Within r²SCAN+D4, cyanogen chloride (CNCl) (Pmmn) is found to have a cell volume per atom of 19.8 Å3/atom. Measurements on CNCl (Pmmn) find a volume of 21.63 Å³/atom (diffraction).